- pyrite-type palladium dinitride, Sn-for-Pd substitution, 1 of 16 replaced: r2SCAN length of lattice vector a 5.004 angstrom
- K3Na2I5 [Immm]: PBEsol (remark: without LO-TO splitting) highest phonon wavenumber at q = 0 (without LO–TO splitting) 144 cm^-1
- La2Ni4P3 [I-4m2]: OFR2 DOS near E_F (about ±0.4 eV) 0.403 states/eV per atom
- Sc3CAs [Cmcm], La-for-Sc substitution (14-fold site), doped with 8.33% lanthanum: r2SCAN+SOC DOS near E_F (about ±0.4 eV) 0.733 states/eV per atom
- U2Ir2Sn [P4/mbm], neutral Ir-on-Sn antisite defect, 30-atom supercell: GAM DOS near E_F (about ±0.4 eV) 2.057 states/eV per atom, spin polarization ratio near the Fermi energy 68.33 %, total magnetization of the cell 23.48 μ_B, largest local magnetic moment (spin contribution) 2.055 μ_B
- SrAg2Te2 (11-20) [P-3m1], 11.6 Å thick: HISS (remark: doubtful: it includes the strain energy of another functional's geometry) surface formation energy 0.39 J/m2
- BaCaMg [I4mm], neutral Mg vacancy, 27-atom cell: HSE06 DOS near E_F (about ±0.4 eV) 0.935 states/eV per atom
- Zr2Ti2CrN5 [I4/mmm]: BLYP net magnetization 0.27 μB per atom
- Cu3Au-type Pd3Sn, Au-for-Pd substitution, 1 of 24 replaced: HSE06 calculated E_LUMO − E_HOMO 0.000 eV
- Ti4Zr2C5 [R-3m], neutral Ti interstitial, 33-atom supercell, referenced to the pure elements: PBEsol formation enthalpy 1.47 eV
- anatase (titanium(IV) oxide): HSE06 calculated smallest direct gap 3.960 eV [observed: smallest direct gap 3.98 eV (anatase, experiment quoted from earlier work)]
- Cs2SrSnGeSe4 [Cm]: PBEsol+D3(BJ) (remark: doubtful: it includes the strain energy of another functional's geometry) energy relative to the composition-weighted average of Cs2SrSn2Se4 and Cs2SrGe2Se4 in their C2/m forms -4.788 meV per atom